## tetragonal GeSi4Sn (space group I-4m2, no. 119), applied [110]–[001] shear of +1.2%
r2SCAN results
remark: doubtful: the differences between the cells may be largely numerical noise or rounding
lattice thermal conductivity (κxx + κyy + κzz)/3 at 300 K: 40.47 W m⁻¹ K⁻¹
lattice contribution to the thermal conductivity normal to the c axis at 300 K: 47.02 W m⁻¹ K⁻¹
c-axis lattice thermal conductivity at 300 K: 27.37 W m⁻¹ K⁻¹
orientation-averaged phonon thermal conductivity at 300 K for isotopically pure material: 46.45 W m⁻¹ K⁻¹

## orthorhombic NbRu2Ta2W (space group Cmmm, no. 65)
r2SCAN results
enthalpy of formation: -0.3 eV atom⁻¹

## hexagonal AgK3Te (space group P63/m, no. 176)
PBEsol results
incompressibility: 16 GPa

## orthorhombic AlB2Ga2N5 (space group Imm2, no. 44), P = 4 GPa
HSE06 results
computed smallest direct gap: 4.216 eV

## monoclinic C3Sc2Ti4 (space group C2/m, no. 12)
PBEsol results
mean atomic volume: 14 A^3/atom

## Zr3TaC (space group Pm-3m)
TM results
DOS within ~0.2 eV of EF: 0.960 states/eV per atom

## CaAl3Zn (space group I4mm)
PBEsol results
mean atomic volume: 19 A^3/atom

## trigonal As2F2HfO6 (space group P-3m1, no. 164)
TASK results
conduction-band effective mass: 0.63 m_0

## rhombohedral B2Ga2InSb5 (space group R3m, no. 160), P = 1.5 GPa
r2SCAN results
mean atomic volume: 25 A^3/atom

## tetragonal ordered Cd0.8Zn0.2Se0.2Te0.8 (space group I-4m2, no. 119), -2.25% (001) biaxial strain, out-of-plane dimension fixed
HSE06 results
computed smallest direct gap: 1.571 eV
energy relative to the unstrained structure: 10.07 meV atom⁻¹
direction-averaged in-plane stress σip (positive for tension): -2.301 GPa

## rhombohedral AsKLi2 (space group R3m, no. 160)
PBEsol results
remark: doubtful
lattice thermal conductivity (κxx + κyy + κzz)/3 at 300 K: 2.716 W m⁻¹ K⁻¹
c-axis lattice thermal conductivity at 300 K: 1.702 W m⁻¹ K⁻¹
orientation-averaged phonon thermal conductivity at 300 K for isotopically pure material: 2.735 W m⁻¹ K⁻¹

## cubic GeIrMgSc (space group F-43m, no. 216)
PBEsol results
reciprocal of the direction-averaged inverse hole effective mass: 0.420 m_0
arithmetic mean of the Voigt and Reuss shear moduli: 31.71 GPa
Hill Young's modulus EH: 88.20 GPa
C11: 139.8 GPa
C12: 131.8 GPa

## hexagonal RuSiTi (space group P-62m, no. 189)
PET-OMat-S (machine-learned potential) results
mean atomic volume: 14 A^3/atom
experiment: RuSiTi (Ima2): volume = 14.16 Å³/atom (diffraction)

## cubic AlBaHfIr (space group F-43m, no. 216)
BEEF-vdW results
C11: 136.4 GPa
C12: 73.69 GPa
C44: -11.71 GPa
median energy of optical excitations: 1.526 eV

## Ta2CoAl3 (space group R-3m), -0.5% uniaxial strain along [11-20]
HSE06 results
DOS within ~0.2 eV of EF: 0.540 states/eV per atom
energy relative to the unstrained structure: 0.229 meV atom⁻¹
uniaxial stress (+ tensile, − compressive): -1.170 GPa

## tetragonal barium metaantimonate (BaSb2O6) (space group P4/mmm, no. 123), +1% (001) biaxial strain
HSE06 results
frequency of the lowest Γ-point optical mode (negative values denote imaginary frequencies): 122.5 cm-1

## MnNiO2 (space group Cmmm), at 4 GPa
SevenNet-0 (machine-learned potential) results
frequency of the lowest Γ-point optical mode (negative values denote imaginary frequencies): -131.6 cm-1

## VIrGa (space group P-62m)
HSE06 results
enthalpy of formation: -0.6 eV atom⁻¹

## antifluorite dimagnesium silicide, -1% (111) biaxial strain
r2SCAN results
energy relative to the unstrained structure: 1.926 meV atom⁻¹
direction-averaged in-plane stress σip (positive for tension): -1.488 GPa

## LaRu2GeP (space group I4mm)
LDA results
enthalpy of formation: -0.9 eV atom⁻¹

## monoclinic BrI5IrLiRb2 (space group Cm, no. 8)
LDA results
remark: doubtful
reciprocal of the direction-averaged inverse hole effective mass: 2.010 m_0

## orthorhombic GaW (space group Cmcm, no. 63)
HSE06 results
mean atomic volume: 15 A^3/atom

## tetragonal ordered Sr0.25Ba0.75S (space group P4/mmm, no. 123)
PBEsol results
computed VBM–CBM gap: 2.0 eV

## orthorhombic ordered Mg0.5Cd0.25Zn0.25Te (space group Pmm2, no. 25), applied [010]–[100] shear of +2.25%
PBEsol results
energy relative to the unstrained structure: 0.435 meV atom⁻¹
shearing stress: 0.193 GPa